Simulation summary

compound  space group  case  method  remark  result  experimental value
Sn5GeSi4  Imm2  -  HISS  -  orientationally averaged effective hole mass (harmonic average) 0.132 m_e  -
MgAl4  I4/m  -  DFT-PBEsol  without LO-TO splitting  highest Γ-point phonon frequency 295 1/cm  -
LaNi2Ga  R-3m  -  HISS  -  calculated E_gap 0.0 eV  -
Ga4PAs3  Pmm2  -  AM05  -  atomic volume 22 A^3/atom  -
Ba3MgO4  R-3c  -  DFT (r2SCAN)  -  theoretical density 5.501 g cm⁻³; mean nearest-neighbour distance 2.325 angstrom; a-axis lattice constant 7.990 angstrom; c-axis length 16.39 angstrom; mean nearest-neighbour (NN) distance of magnesium for a coordination number of 3 1.885 angstrom  -
GeSi5C6  Pmm2  -  DFT-PBEsol  -  heat of formation -0.2 eV atom⁻¹  -
SrLa2O4  C2/m  -  mTASK  -  orientationally averaged effective hole mass (harmonic average) 2.507 m_e  -
BiTeO  I4/mmm  -  DFT-PBEsol  without LO-TO splitting  highest Γ-point phonon frequency 352 1/cm  -
MnZnSn  P4/nmm  -  hybrid DFT (HSE06)  not the ground state  density of electronic states g(E) within roughly 0.2 eV on either side of the Fermi level 0.312 states/eV per atom; spin polarization near the Fermi level -19.00 %; maximum spin magnetic moment on a single atom 4.259 μB  -
InAl5P6  R3  -  GFN1-xTB (tight binding)  -  lowest optical-branch frequency at the BZ center (negative for an imaginary mode) 73.40 1/cm  -
CdGaPSe  R3m  -  mBJ  -  orientationally averaged effective hole mass (harmonic average) 0.353 m_e  -
Ca3MgC6  Pm  -  DFT (r2SCAN)  -  mean nearest-neighbour (NN) distance of magnesium for a coordination number of 5 2.412 angstrom; mean nearest-neighbour (NN) distance of calcium for a coordination number of 5 2.552 angstrom  -
InScAl3N5  R3m  -2.4% uniaxial strain along [0001]  HSE12  -  calculated minimum vertical band gap 3.350 eV; E(ε) − E(0) 7.690 meV per atom; uniaxial stress (tension positive) -8.397 GPa  -
BiInO3  R3c  -  DFT (r2SCAN)  -  K_0 96 GPa  -
NbVMo  P3m1  -  SevenNet-l3i5 (machine-learned potential)  -  K_0 208 GPa  NbVMo (alloy, Im-3m): bulk modulus = 223.1 GPa (from elastic constants measured by in-situ neutron diffraction)
HfMoSn  I4/mmm  -  DFT (r2SCAN)  without LO-TO splitting  highest Γ-point phonon frequency 235 1/cm  -
Sr4BiTeSBr  I-4m2  -  MACE-MPA-0 (machine-learned potential)  -  atomic volume 35 A^3/atom  -
CaMgS2  P4/mmm  +2.4% biaxial strain in the (001) plane  HSE06+BSE  -  refractive index n at 589 nm with electron-hole interaction 2.573  -
LuIr3B2  P6/mmm  -  OFR2  -  heat of formation -0.7 eV atom⁻¹  -
In2BiSb  P4mm  -  WC  doubtful: it includes the strain energy of another functional's geometry  ΔE_mix vs. P4/nmm InBi and P4/nmm InSb 2.052 meV per atom  -
Rb2AuCuSe2  C2/m  -  DFT (LDA)  -  S-wave velocity of the polycrystalline material 1.131 km/s; Debye temperature (elastic) 120.7 K  -
TaIr5  Cmmm  -  hybrid DFT (HSE06)  without LO-TO splitting  highest Γ-point phonon frequency 219 1/cm  -
LiO  P42/mnm  under uniaxial strain of -1.6% in the [100] direction  HSE06+BSE  -  binding energy E_b of the lowest-energy direct exciton 3.833 eV; optical gap (lowest bright exciton) 4.946 eV  -
K2Lu4TaNbO12  Cm  -  hybrid DFT (HSE06)  doubtful  orientationally averaged effective hole mass (harmonic average) 1.903 m_e  -
NbWTi2C4  R3m  -  DFT (r2SCAN)  -  atomic volume 10 A^3/atom  -
Co3Ni2  C2/m  -  DFT (r2SCAN)  without LO-TO splitting  highest Γ-point phonon frequency 277 1/cm  -
RbKAuP  Ama2  -  hybrid DFT (HSE06)  -  calculated E_gap 1.6 eV  -
In2Ga3P3As2  R3m  +1.5% equibiaxial strain in (11-20), other strain components zero  DFT-PBEsol  -  E(ε) − E(0) 5.323 meV per atom; average in-plane stress (σ_xx + σ_yy)/2 (tensile > 0) 2.366 GPa  -
Hf3SnO8  I-42m  -  DFT-PBEsol  without LO-TO splitting  highest Γ-point phonon frequency 701 1/cm  -
MnO  Cmc21  -  hybrid DFT (HSE06)  doubtful: it relaxed to a cell whose proportions differ from the given one's by over 8%  maximum spin magnetic moment on a single atom 4.219 μB  MnO (Fm-3m): ordered moment = 4.58 μB (for Mn)
beta-AuSe  -  under uniaxial strain of +0.5% in the [001] direction  rev-vdW-DF2  -  density of electronic states g(E) within roughly 0.2 eV on either side of the Fermi level 0.087 states/eV per atom  -
In2Al5As4P3  R3m  -  hybrid DFT (HSE06)  -  calculated E_gap 1.6 eV  -